DFT (LDA) predicts that CaIn2S4 (space group R3m) has an average volume per atom of 24.8 Å³ per atom. Measurements on CaIn2S4 (Fd-3m) find a volume of 22.33 Å³/atom (diffraction).
rSCAN gives CaCl4Ge (space group C2/m) a mh* (harmonic average over directions) of 1.177 m_0.
DFT-HSE06 predicts that NaAlSnPbO6 (space group R3) has a formation energy per atom of -1.80 eV per atom.
DFT-HSE06 gives Al3B3N3P2Sb (space group P31m) an average volume per atom of 12.3 Å³ per atom.
PBE0 predicts that Li5NaO6 (space group R32) has a computed electronic band gap of 4.67 eV.
DFT-r2SCAN gives CoGe2Ni2Ti (space group P4mm) (on the lattice of TiPdNi2Ge2) an elastic stiffness constant C13 of 105.7 GPa, an elastic stiffness constant C33 of 229.0 GPa, an elastic stiffness constant C44 of 42.90 GPa, a highest spin magnetic moment among all atomic sites of 1.993 Bohr magnetons, a Poisson's ratio (Voigt–Reuss–Hill average) of 0.320 and a speed of sound (longitudinal, polycrystalline) of 5.220 km/s.
DFT-PBEsol predicts that LiMnAs (space group P4/nmm) (-0.5% biaxial strain in the (100) plane) has a highest spin magnetic moment among all atomic sites of 3.418 Bohr magnetons, an E(ε) − E(0) of 0.366 meV atom⁻¹ and a mean in-plane stress σ∥ (positive = tensile) of -0.569 GPa. As measured, LiMnAs (P4/nmm) has an ordered moment of 3.72 μB (for Mn, at 1.6 K, by neutron diffraction, on a powder).
DFT-r2SCAN gives Np2Te5 (space group P42/nmc) (+1.5% uniaxial strain along [110], other dimensions held) a computed electronic band gap of 0.00 eV.
DFT-PBEsol predicts that Sr2BiTaO6 (space group C2/m) (on the lattice of Ba2BiTaO6) has an average nearest-neighbor distance of 2.162 angstrom and a mean distance between the strontium site and the 5 closest atoms of 2.609 angstrom.
N12 gives NbP2 (space group C2/m) (+1% biaxial strain in the (001) plane) an average volume per atom of 15.2 Å³ per atom.
mBJ predicts that Al4SSe4Te (space group Pmm2) (-3% biaxial strain in the (100) plane) (remark: doubtful) has a conduction-band effective mass of 0.56 m_0.
DFT-PBEsol gives Ba2O6SnZr (space group P4/mmm) (remark: doubtful) a mh* (harmonic average over directions) of 1.335 m_0.
r²SCAN+D4 gives C10H8N6 (space group P21/c) (+1.12% shear strain between [100] and [010]) a computed minimum direct energy gap of 3.464 eV.
DFT-r2SCAN gives Ga2Hg2Sr (space group P4/nmm) (+2% biaxial strain in the (110) plane, other dimensions held) an E(ε) − E(0) of 6.755 meV atom⁻¹ and a mean in-plane stress σ∥ (positive = tensile) of 2.260 GPa.
PET-OMat-S (machine-learned potential) predicts that FeGaPt2 (space group I4/mmm) has a formation energy per atom of -0.39 eV per atom.
MVS gives Mn2SnSe4 (space group I-42m) (remark: doubtful) a mh* (harmonic average over directions) of 2.243 m_0.